crystal  space group  theory  mean atomic volume [Å³ per atom]  lab value
rhombohedral MgSnAs₂  R3m  RPBE  30.2  -
3R-WSe₂  -  PET-OMat-S+D3(BJ) (machine-learned potential)  20.0  WSe2 (P63/mmc): volume = 20.26 Å³/atom (diffraction)
cubic HfTe₂  Fd-3m  CHGNet 0.3.0 (machine-learned potential)  33.3  -
InAl2P3  Imm2  PET-MAD-S 1.6 (machine-learned potential)  22.1  -
tetragonal ScYN₂  P4/mmm  SevenNet-l3i5 (machine-learned potential)  13.3  -
orthorhombic LaAu  Cmcm  vdW-DF  29.2  -
cubic ScAuGe  F-43m  PET-OMat-S (machine-learned potential)  20.7  ScAuGe (P63mc): volume = 18.34 Å³/atom (diffraction)
monoclinic Bi₄AsTe₄Br  C2/m  PET-OMat-S+D3(BJ) (machine-learned potential)  32.0  -
Hf2ZrSSe5  Cm  PBE+D3(BJ)  23.9  -
rhombohedral Sc₂O₃  R-3  GGA-PBEsol  12.2  Sc2O3 (Ia-3): volume = 11.92 Å³/atom (diffraction)
rhombohedral GeSb₂Se₂Te₂  R3m  rev-vdW-DF2  28.5  -
rhombohedral ordered PbTe₀.₂₅Se₀.₇₅  R3m  GGA-PBE  32.0  -
orthorhombic MgCrPCl  Pmm2  GGA-PBEsol  22.1  -
Sc2AlGaO6  R3  GGA-PBEsol  10.3  -
orthorhombic Co₃Ni₂Si₁₀  Immm  MACE-MPA-0 (machine-learned potential)  13.1  -
monoclinic Cs₂MgSbI  Cc  LDA  43.5  -
tetragonal ordered AlAs₀.₅P₀.₅  P-4m2  GGA-PBEsol  21.7  -
wurtzite CdS  -  PBEsol+D3  24.2  volume = 25.12 Å³/atom (diffraction)
KLi4TaO5  P-1  GGA-PBEsol  10.8  -
monoclinic MgCd₄HgSe₆  Cm  SevenNet-0 (machine-learned potential)  29.6  -
orthorhombic Sr₂AlGaGe₂  Pmm2  GGA-PBEsol  24.5  -
trigonal ordered ZnS₀.₅Te₀.₅  P3m1  GGA-PBEsol  23.4  -
orthorhombic LaPtSi₃  Fmm2  GGA-PBE  18.5  -
trigonal Pb₃STe₂  P-3m1  GGA-PBE  32.4  -
YLuAl2O6  R32  GGA-PBE  10.2  -
trigonal CdAs₂O₆  P-31m  SevenNet-l3i5+D3(BJ) (machine-learned potential)  11.3  volume = 10.91 Å³/atom (293 K, diffraction)
face-centered cubic Au  -  EAM (force field)  17.0  volume = 16.88 Å³/atom (293 K, diffraction)
rhombohedral SbI₃  -  LDA  38.9  volume = 42.20 Å³/atom (diffraction)
monoclinic Al₆Sb₅P  Cm  GGA-PBE  28.4  -
tetragonal Ti₂CTe₂  I4/mmm  r2SCAN+rVV10  22.6  -
hexagonal NbMoN₂  P-6m2  PET-OMAD-S (machine-learned potential)  10.3  -
Li2Pd3Pt9Cd2  Fmm2  r²SCAN  15.1  -